How well do first-principles methods describe MgZn2-type TiZn2?

Lattice constant c
- calculated, DFT-r2SCAN: 8.103 Å
- calculated, DFT-PBE: 8.148 Å
- calculated, DFT-PBEsol: 8.021 Å
- measured: 8.21 Å (MgZn2 type (C14), X-ray diffraction)
- measured: 8.227 Å (hexagonal)

Lattice constant a
- calculated, DFT-r2SCAN: 5.023 Å
- calculated, DFT-PBE: 5.07 Å
- calculated, DFT-PBEsol: 4.982 Å
- measured: 5.074 Å (hexagonal)

Volume
- calculated, revTPSS: 14.45 Å³/atom
- calculated, PET-OMat-S (machine-learned potential): 15.2 Å³/atom
- calculated, MACE-MPA-0 (machine-learned potential): 15.13 Å³/atom
- calculated, BLYP: 15.34 Å³/atom
- calculated, DFT-PBEsol: 14.4 Å³/atom
- calculated, PET-OMAD-S (machine-learned potential): 14.35 Å³/atom
- calculated, DFT-PBE: 15.12 Å³/atom
- calculated, DFT (LDA): 13.91 Å³/atom
- calculated, DFT-r2SCAN: 14.76 Å³/atom
- measured: 15.19 Å³/atom (diffraction)